Simulation summary

| Crystal | Symmetry | Method | Result | lab value |
|---|---|---|---|---|
| ThVO4 | I41/amd | hybrid DFT (HSE06) | calculated smallest direct gap 2.56 eV | - |
| NaScF4 | I41/a | hybrid DFT (HSE06) | calculated smallest direct gap 8.68 eV | - |
| Cs2MgSnS4 | C2 | hybrid DFT (HSE06) | calculated smallest direct gap 3.72 eV | - |
| K2TiF6 | Fm-3m | PBE0 | calculated smallest direct gap 8.21 eV; mass density 2.66 g/cc; ΔE vs. competing phases 29 meV/atom | K2TiF6 (trigonal, P-3m1): density = 3.012 g/cm³ (288 K) |
| KNaV2O6 | C2/c | hybrid DFT (HSE06) | calculated smallest direct gap 4.87 eV | - |
| Te6BrCl2 | C2/m | r²SCAN+rVV10 | calculated smallest direct gap 0.29 eV | - |
| Rb2NbVBr6 | P-3m1 | r²SCAN+rVV10 | calculated smallest direct gap 1.59 eV | - |
| Na2CdTe2 | P-4m2 | HSEsol | calculated smallest direct gap 2.10 eV; mass density 4.02 g/cc | - |
| PbYCuS3 | Cmcm | hybrid DFT (HSE06) | calculated smallest direct gap 2.61 eV; mass density 5.81 g/cc; ΔE vs. competing phases -5 meV/atom | PbYCuS3 (orthorhombic): density = 5.818 g/cm³ (calculated from X-ray cell) |
| K2LiFe3Se4 | P2 | DFT (r2SCAN) | calculated smallest direct gap 0.67 eV | - |
| CaMg2FeH8 | P-3m1 | hybrid DFT (HSE06) | calculated smallest direct gap 4.19 eV | - |
| Co4I3Br9 | P1 | hybrid DFT (HSE06) | calculated smallest direct gap 2.66 eV; calculated SOC-corrected band gap 2.30 eV | - |
| AgMn2FeSe4 | P-42m | hybrid DFT (HSE06) | calculated smallest direct gap 1.84 eV | - |
| RbTe | Pmma | hybrid DFT (HSE06) | calculated smallest direct gap 1.56 eV | - |
| HgPdF4 | I4/mcm | hybrid DFT (HSE06) | calculated smallest direct gap 2.24 eV | - |
| Cs2CdO2 | Pbcn | hybrid DFT (HSE06) | calculated smallest direct gap 3.09 eV | - |
| Sr2LuTaO6 | P21/m | hybrid DFT (HSE06) | calculated smallest direct gap 4.56 eV | - |
| MgAgAs | F-43m | hybrid DFT (HSE06) | calculated smallest direct gap 0.17 eV | - |
| LiMo3NS5 | Cm | hybrid DFT (HSE06) | calculated smallest direct gap 1.28 eV | - |
| Zn2NBr | I-42d | hybrid DFT (HSE06) | calculated smallest direct gap 2.91 eV; mass density 5.20 g/cc; ΔE vs. competing phases 21 meV/atom | Zn2NBr (Pna21): band gap = 3.28 eV |
| YCuTe2 | P3m1 | hybrid DFT (HSE06) | calculated smallest direct gap 2.13 eV | - |
| Be7Se2I10 | C222 | hybrid DFT (HSE06) | calculated smallest direct gap 4.29 eV | - |
| Cu2SiS3 | Cmc21 | r²SCANh | calculated smallest direct gap 2.50 eV; mass density 3.97 g/cc; ΔE vs. competing phases -13 meV/atom | density = 3.81 g/cm³ (high-temperature form); Cu2SiS3 (Cc): band gap = 2.56 eV (powder) |
| CaSc2ThO6 | R3 | hybrid DFT (HSE06) | calculated smallest direct gap 6.25 eV; mass density 5.77 g/cc; ΔE vs. competing phases 82 meV/atom | - |